First-principles data

Q: What does HSE06+D3 give for Bi3Sc3Mo2Se13 (P312)?
A: The calculated Eg (direct) is 1.60 eV, the calculated Eg^SOC is 0.85 eV, the mass density is 6.58 g/cc and the signed distance to the hull of all other phases (positive above) is 71 meV atom⁻¹.

Q: What does HSE06 give for ordered Ba₀.₅Sr₀.₅O (R3̄m)?
A: The calculated Eg (direct) is 3.98 eV.

Task: estimate the HSE06+D3 result for WO2(SO4) (P21/c).
Answer: calculated Eg (direct) 3.83 eV, calculated Eg^SOC 3.80 eV, mass density 4.92 g/cc and signed distance to the hull of all other phases (positive above) 3 meV atom⁻¹

Task: estimate the HSE06 result for As4 O12 Pb1 (R3̄).
Answer: calculated Eg (direct) 3.68 eV and calculated Eg^SOC 3.60 eV

Q: What does HSE06 give for Ca3Y2SiS4 (C2/m)?
A: The calculated Eg (direct) is 0.74 eV and the calculated Eg^SOC is 0.67 eV.

Q: What does HSE06 give for RbGaPo2 (C2/c)?
A: The calculated Eg (direct) is 1.90 eV, the calculated Eg^SOC is 1.12 eV, the mass density is 5.60 g/cc and the signed distance to the hull of all other phases (positive above) is 14 meV atom⁻¹.

Task: estimate the HSE06 result for inverse perovskite Ba₃SiO.
Answer: calculated Eg (direct) 0.69 eV, calculated Eg^SOC 0.70 eV, mass density 4.92 g/cc and signed distance to the hull of all other phases (positive above) -3 meV atom⁻¹
In the lab, Ba3SiO (Pnma) shows a band gap of 0.62 eV (orthorhombic inverse perovskite, ceramic, 300 K, diffuse reflectance).

Task: estimate the HSE06 result for beryllium tungstate (BeWO₄) (Pm3̄n).
Answer: calculated Eg (direct) 6.20 eV

Q: What does HSE06 give for As1 Br1 Se1 (P2₁/c)?
A: The calculated Eg (direct) is 2.32 eV and the calculated Eg^SOC is 2.26 eV.

Task: estimate the HSE06 result for zinc germanium nitride (ZnGeN₂) (P3m1).
Answer: calculated Eg (direct) 2.89 eV, calculated Eg^SOC 2.66 eV, mass density 6.78 g/cc and signed distance to the hull of all other phases (positive above) 365 meV atom⁻¹
When ZnGeN2 (Pna21) is measured, the band gap is 3.2 eV. When ZnGeN2 (orthorhombic, Pna21) is measured, the band gap is 3.3 eV.

Task: estimate the HSE06 result for SiO2 (I-42d).
Answer: calculated Eg (direct) 7.47 eV
Experimentally, SiO2 (P42/mnm) has an optical gap of 8.75 eV (single crystal, 290 K, optical absorption threshold).

Q: What does HSE06 give for Cd2 Cl2 Mg6 S7 (Immm)?
A: The calculated Eg (direct) is 3.35 eV and the calculated Eg^SOC is 3.14 eV.

Task: estimate the HSE06 result for Ga2 N4 Ti1 Zn1 (Pmn2₁).
Answer: calculated Eg (direct) 4.37 eV, calculated Eg^SOC 4.02 eV, mass density 5.48 g/cc and signed distance to the hull of all other phases (positive above) 27 meV atom⁻¹

Q: What does HSE06 give for NaLiCaI4 (Pnma)?
A: The calculated Eg (direct) is 4.99 eV.

Task: estimate the HSE06+D3 result for Cd4(OH)S3Br (P21/m).
Answer: calculated Eg (direct) 2.39 eV, calculated Eg^SOC 2.37 eV, mass density 4.86 g/cc and signed distance to the hull of all other phases (positive above) 36 meV atom⁻¹

Q: What does HSE06 give for baddeleyite-type TiO2 (P21/c)?
A: The calculated Eg (direct) is 3.93 eV.
As measured, TiO2 (anatase, I41/amd) has a smallest direct gap of 3.5 eV.

Task: estimate the HSE06 result for Cs3PbLa4Ta5O21 (P1).
Answer: calculated Eg (direct) 4.58 eV

Q: What does HSE06 give for LaSI (Pbca)?
A: The calculated Eg (direct) is 3.16 eV.

Task: estimate the HSE06 result for rubidium perrhenate (RbReO₄) (Pnma).
Answer: calculated Eg (direct) 6.02 eV

Task: estimate the HSE06 result for magnesium aluminate spinel (Fd3̄m).
Answer: calculated Eg (direct) 7.24 eV

Q: What does HSE06 give for aluminum niobate (AlNbO₄) (I4₁md)?
A: The calculated Eg (direct) is 3.67 eV.

Task: estimate the HSE06 result for Ca3 Cd2 O5 (R3̄m).
Answer: calculated Eg (direct) 3.71 eV and calculated Eg^SOC 3.70 eV

Q: What does r2SCANh give for TlAgZn2Se4 (I-42m)?
A: The calculated Eg (direct) is 0.92 eV, the calculated Eg^SOC is 0.83 eV, the mass density is 6.14 g/cc and the signed distance to the hull of all other phases (positive above) is 20 meV atom⁻¹.

Q: What does HSE06 give for K1 La1 O5 W1 (P2₁2₁2₁)?
A: The calculated Eg (direct) is 4.95 eV.